Hf2SnSiO8 [I-4m2], -4.5% biaxial strain in the (110) plane
functional: PET-OMAD-S (machine-learned potential)
V/N: 11.4 Å³/atom

Zr₂AlN MAX phase, under biaxial strain of +2.4% in the (0001) plane
functional: PBEsol
V/N: 16.6 Å³/atom

InGaP2 [P3m1], +3% uniaxial strain along [11-20], other dimensions held
functional: PBE+D3(BJ)
computed band gap: 0.52 eV
experiment: unstrained InGaP2 (phase not stated): band gap 1.86 eV (lattice-matched to GaAs; varies with ordering)

tetragonal cadmium mercury sulfide (CdHg₄S₅) [I4̄m2, no. 119], +3% uniaxial strain parallel to [110]
functional: PET-OMat-S (machine-learned potential)
energy relative to the unstrained structure: 2.141 meV atom⁻¹
uniaxial stress (tension positive): 0.846 GPa

Sc2PBr [P4/mmm], at 12 GPa
functional: PBEsol
N(E) within ~0.2 eV of E_F: 1.062 states/eV per atom
avg. Fermi velocity v_F: 2.995 10⁵ m/s

orthorhombic tantalum oxide (Ta₂O₅) [Cmmm, no. 65], -2.4% uniaxial strain parallel to [001]
functional: HSE06@PBE
computed minimum direct band gap: 4.647 eV
experiment: unstrained Ta2O5 (Amm2): band gap 4.0 eV (powder, diffuse reflectance)

trigonal Cd₄As₂S [P3m1, no. 156]
functional: SevenNet-0 (machine-learned potential)
polycrystalline shear modulus in the Voigt-Reuss-Hill approximation: 10.41 GPa
Young's modulus (Voigt–Reuss–Hill average): 27.91 GPa
elastic stiffness constant C11: 43.09 GPa
elastic stiffness constant C12: 25.14 GPa
elastic stiffness constant C13: 14.23 GPa
elastic stiffness constant C33: 70.43 GPa

ilmenite-type ZnGeO₃, +1% equibiaxial strain in (101̄0), other strain components zero
functional: PET-OMAD-S (machine-learned potential)
energy relative to the unstrained structure: 2.393 meV atom⁻¹
average in-plane stress (tensile positive): 3.790 GPa

trigonal indium scandium nitride (InScN₂) [P3m1, no. 156], P3m1 site ordering, fraction of unlike pairs = 50%
functional: PET-MAD-S 1.6 (machine-learned potential)
energy relative to the P3m1 ordering with 25% unlike pairs: 8.049 meV atom⁻¹

rhombohedral Zr₆CN₃ [R3, no. 146], uniaxial ε_[0001] = +2.25%, ε_⊥ = 0
functional: PET-OMAD-S (machine-learned potential)
energy relative to the unstrained structure: 7.616 meV atom⁻¹
uniaxial stress (tension positive): 7.081 GPa

Al2SeS [R3m], +2.4% biaxial strain in the (0001) plane, other dimensions held
functional: PET-OMAD-S+D3(BJ) (machine-learned potential)
energy relative to the unstrained structure: 9.616 meV atom⁻¹
average in-plane stress (tensile positive): 2.781 GPa

Sc2In2Al3N7 [R3m], -1% biaxial strain in the (0001) plane
functional: r²SCAN
ε_zz (z normal to the (0001) plane): 0.371 %